Simulation summary

PET-OMat, Reuss's bound at 300 K, on a structure that the potential relaxed and DFT didn't predicts that diaspore (AlO(OH)) has an incompressibility of 133 GPa. In the lab, it shows a bulk modulus of 145.3 GPa (ultrasonics by Haussühl).
PBE0 predicts that FeAl2O4 [Fd-3m] has an incompressibility of 207 GPa. As measured, it has a bulk modulus of 210.3 GPa (spinel, 298 K, adiabatic, ultrasonic pulse).
BEEF-vdW predicts that wurtzite BeO [P6_3mc] has an incompressibility of 209 GPa. Experiment gives BeO (P63mc) a bulk modulus of 220 GPa (room temperature or extrapolated to static limit).
PBE+D3 gives bismuthinite (Bi2S3) [Pnma] an incompressibility of 41 GPa. As measured, it has a bulk modulus of 36.6 GPa.
DFT (r2SCAN) predicts that rock-salt NbC has an incompressibility of 312 GPa. Measurements on NbC (Fm-3m) find a bulk modulus of 296 GPa.
rev-vdW-DF2 gives Re2C [P6_3/mmc] an incompressibility of 411 GPa. Experiment gives it a bulk modulus of 375 GPa (single crystal, single-crystal XRD under compression).
SCAN predicts that BIBO (BiB3O6) has an incompressibility of 53 GPa. Experiment gives it a bulk modulus of 38 GPa (high-pressure powder XRD).
rVV10 gives rock-salt LaTe an incompressibility of 55 GPa. As measured, LaTe (Fm-3m) has a bulk modulus of 60.6 GPa.